| Crystal | Symmetry | System | experiment | Functional | Remark | Result |
|---|---|---|---|---|---|---|
| Fe2Pt | - | (001) film, about 11 Å thick, with Cu for the outermost Fe | - | r2SCAN meta-GGA | - | largest atomic spin magnetic moment 3.179 Bohr magnetons |
| tetragonal Pt3RuCa2Si4 | No. 115 | neutral Pt vacancy (5-fold site), periodic cell with 30 atoms | - | MS-B86bl | - | density of states within about 0.4 eV of the Fermi energy 0.353 states/eV per atom |
| hexagonal CoCsF3 | No. 194 | - | - | r²SCAN+SOC | - | computed band gap 0.8 eV |
| Ga2Se5 | C2/m | - | - | SCAN+rVV10 | - | computed band gap 1.4 eV |
| HfCrSi | Pnma | Ta substituting for Hf, 1 in 8 | - | r²SCAN+rVV10 | - | substitution energy E_sub 0.5 eV |
| (100) orthorhombic Al3Ag4 surface | No. 71 | 6.1 Å thick layer | - | r²SCAN+SOC | - | vacuum work function 4.2 eV |
| Zr2AuGe2 | P4/mbm | (100) surface, 6.8 Å film | - | r2SCAN meta-GGA | - | vacuum work function 3.4 eV |
| tetragonal Sn4InPd3Sr2 | No. 115 | neutral native Sn interstitial, supercell size: 30 atoms, reference: pure elements | - | optB88-vdW | doubtful: it includes the strain energy of another functional's geometry | E_f 1.7 eV |
| In2Al3N5 | R3m | neutral Al vacancy (site 2 of 3), 40-atom cell | - | r2SCAN meta-GGA | - | total spin moment ms of the cell 3 Bohr magnetons |
| (110) tetragonal Co4NbTi5 surface | No. 123 | 8.3 Å thick layer | - | r2SCAN meta-GGA | doubtful | computed band gap 0.0 eV |
| Al2PSb | R3m | Bi substituting for Sb (site 2 of 2), 1 in 8 | - | SCAN | - | computed largest gap near EF 0.520 eV; computed E_LUMO − E_HOMO 0.520 eV |
| rhombohedral LiNaRbAsCl6 | No. 146 | - | - | DFT (PBEsol) | - | formation energy per atom -1.5 eV/atom |
| orthorhombic Pb4Se3Te | No. 44 | Pb-site Sb (site 2 of 3), site fraction 1/16 | - | DFT (PBEsol) | - | unit cell dimension a 6.176 Å; lattice constant b 12.36 Å; lattice constant c 6.192 Å; average distance from the impurity site to the 6 nearest atoms 2.994 Å; relative variation of the volume per atom -0.665 % |
| cubic InNi4Pd | No. 216 | In-site Al, site fraction 1/4 | - | r2SCAN meta-GGA | - | density of states within about 0.4 eV of the Fermi energy 1.040 states/eV per atom |
| CuBS2 | I-42d | - | optical gap = 3.61 eV (at an unstated temperature, by diffuse reflectance, on a powder) | r²SCAN0 | - | computed largest gap near EF 3.646 eV; computed E_LUMO − E_HOMO 3.646 eV |
| hexagonal Ga4Se3S | No. 187 | Ga-site Cd (site 2 of 4), 12.5% Cd-doped | - | HSE06+D3(BJ) | doubtful | total spin moment ms of the cell 0.200 Bohr magnetons; largest atomic spin magnetic moment 0.052 Bohr magnetons |
| B3 BeTe | - | Be-site Pb, site fraction 1/27 | - | r2SCAN meta-GGA | - | unit cell dimension a 5.721 Å; average distance from the impurity site to the 4 nearest atoms 2.930 Å; relative variation of the volume per atom 3.360 % |
| monoclinic Pd6Ba2BSb | No. 12 | neutral native B interstitial, periodic cell with 30 atoms | - | DFT (PBEsol) | - | density of states within about 0.4 eV of the Fermi energy 0.478 states/eV per atom |
| V5Co8 | R-3m | - | - | r2SCAN meta-GGA | doubtful | elastic stiffness c13 87.85 GPa; elastic stiffness c33 272.3 GPa; elastic stiffness c44 74.27 GPa; largest atomic spin magnetic moment 1.829 Bohr magnetons; Poisson's ratio (Voigt–Reuss–Hill average) 0.272; longitudinal acoustic velocity (polycrystalline average) 6.089 km s⁻¹ |
| monoclinic ZrHfI2Br2Cl2 | No. 5 | - | - | rev-vdW-DF2 | - | formation energy per atom -1.6 eV/atom |
| tetragonal In2ZnTi9 | No. 123 | neutral Ti vacancy (site 3 of 4), supercell size: 24 atoms, reference: pure elements | - | DFT (PBEsol) | - | E_f 1.8 eV |
| (0001) hexagonal Ir3Nb surface | No. 194 | 8.9 Å thick layer | - | HSE06 hybrid DFT | doubtful: it includes the strain energy of another functional's geometry | specific surface energy 3.0 J/m² |
| trigonal Ta2Hf3S5Se5 | No. 156 | S-site I (site 1 of 5), site fraction 1/15 | - | DFT-LDA | - | density of states within about 0.4 eV of the Fermi energy 0.340 states/eV per atom |
| orthorhombic Cd2RbK3Cl4Br4 | No. 38 | - | - | r2SCAN meta-GGA | - | mean atomic volume 32 Å3/atom |